Computed values

Task: estimate the r²SCAN result for Ga2V3N in P4_132, No. 213.
Answer: net magnetization 0.00 μB/atom

Q: What does r²SCAN give for Cu3CrW2 in P4mm, No. 99?
A: The net magnetization is 0.03 μB/atom.

Task: estimate the r²SCAN result for Ni9FeY2 in Immm, No. 71.
Answer: net magnetization 0.51 μB/atom

Q: What does r²SCAN give for IrScNi2MgLi5O10 in C2, No. 5?
A: The net magnetization is 0.00 μB/atom.

Q: What does r²SCAN give for Os5TaSc2B2 in P4/mbm, No. 127?
A: The net magnetization is 0.00 μB/atom.

Task: estimate the r²SCAN+U+rVV10 result for InCoF7 in P1, No. 1.
Answer: net magnetization 0.00 μB/atom

Q: What does HSE06 give for Th5AsP3 in Cm, No. 8?
A: The net magnetization is 0.00 μB/atom.

Q: What does r²SCAN+U give for Cu8GeSi3O16 in P-4m2, No. 115?
A: The net magnetization is 0.00 μB/atom.

Q: What does r²SCAN give for ZrMn2Ir3 in P-3m1?
A: The net magnetization is 0.05 μB/atom.

Task: estimate the r²SCAN result for Pt6VTa in P4/mmm, No. 123.
Answer: net magnetization 0.00 μB/atom

Q: What does r²SCAN give for V8La4SrLi6O24 in P2, No. 3?
A: The net magnetization is 0.00 μB/atom.

Task: estimate the r²SCAN+rVV10 result for SnAuF3 in I4/mmm, No. 139.
Answer: net magnetization 0.00 μB/atom

Task: estimate the r²SCAN result for GaSi3 in R-3m, No. 166.
Answer: net magnetization 0.00 μB/atom

Task: estimate the r²SCAN result for YNb3O6 in R32.
Answer: net magnetization 0.00 μB/atom

Task: estimate the r²SCAN result for UFe2O6 in P-31m, No. 162.
Answer: net magnetization 0.00 μB/atom

Task: estimate the HSE06 result for FeKO2 in R3, No. 146.
Answer: net magnetization 0.00 μB/atom

Q: What does r²SCAN+rVV10 give for ReZnCl6 in P-31c, No. 163?
A: The net magnetization is 0.00 μB/atom.

Task: estimate the r²SCAN+rVV10 result for SnAlO2 in I4/mmm, No. 139.
Answer: net magnetization 0.00 μB/atom

Q: What does r²SCAN give for V6SbP in F4_132, No. 210?
A: The net magnetization is 0.00 μB/atom.

Q: What does r²SCAN+rVV10 give for Ag5SbPON in P2_1, No. 4?
A: The net magnetization is 0.00 μB/atom.

Task: estimate the r²SCAN+U+rVV10 result for WFeCl6 in P-31m, No. 162 (remark: the magnetic order is undecided).
Answer: net magnetization 0.00 μB/atom

Task: estimate the r²SCAN result for CuAl2-type Sn2Fe.
Answer: net magnetization 0.00 μB/atom

Task: estimate the r²SCAN+U result for alpha-MnTe2O5.
Answer: net magnetization 0.00 μB/atom

Q: What does r²SCAN give for CrB-type MnB?
A: The net magnetization is 1.04 μB/atom.
As measured, it has a saturation moment per atom of 0.77 μB (10 K, vibrating-sample magnetometry).